SrCa3Pt2Pd (space group R3m), R3m order with 25% unlike pairs | DFT-r2SCAN | calculated band-gap energy: 0.00 eV
rhombohedral InNa₃Cl₆ (space group R3), under 3 GPa pressure | DD-r²SCANH | calculated band-gap energy: 7.39 eV
hexagonal SnPdSc (space group P6̄2m), under uniaxial strain of -1% in the [0001] direction | LAK | calculated band-gap energy: 0.00 eV
MoRu2Zn (space group Fm-3m) | DFT-PBEsol | calculated band-gap energy: 0.00 eV
B20 AlPt, under uniaxial strain of -0.8% in the [001] direction | DFT-HSE06 | calculated band-gap energy: 0.00 eV [experiment: unstrained AlPt (cubic chiral B20 (FeSi type), P213): band gap = 0 eV (metallic, no gap)]
hexagonal Hg₄MgS₅ (space group P6₃mc) | DFT-HSE06 | calculated band-gap energy: 0.88 eV
tetragonal Bi₂O₂Se (space group I4/mmm), under uniaxial strain of -0.8% in the [100] direction | DFT-HSE06 | calculated band-gap energy: 1.14 eV
trigonal ZnSr₂O₃ (space group P3̄m1), in the Ca₂ZnO₃ lattice | DFT-PBEsol | calculated band-gap energy: 3.18 eV
trigonal YMgNaI₆ (space group P312) | DFT-HSE06 | calculated band-gap energy: 3.97 eV
tetragonal Ga₄AuPt₃Sr₂ (space group P4̄m2), biaxially strained by +2% in the (001) plane | DFT-HSE06 | calculated band-gap energy: 0.00 eV
triclinic C₂₈H₂₆N₄S₄ (space group P1̄), under 4.5 GPa pressure | ωB97X | calculated band-gap energy: 4.41 eV
monoclinic Cu₄KRbCl₄I₂ (space group Pm), (100) plane strained biaxially by +4.5%, remaining dimensions unchanged | DFT-r2SCAN | calculated band-gap energy: 2.34 eV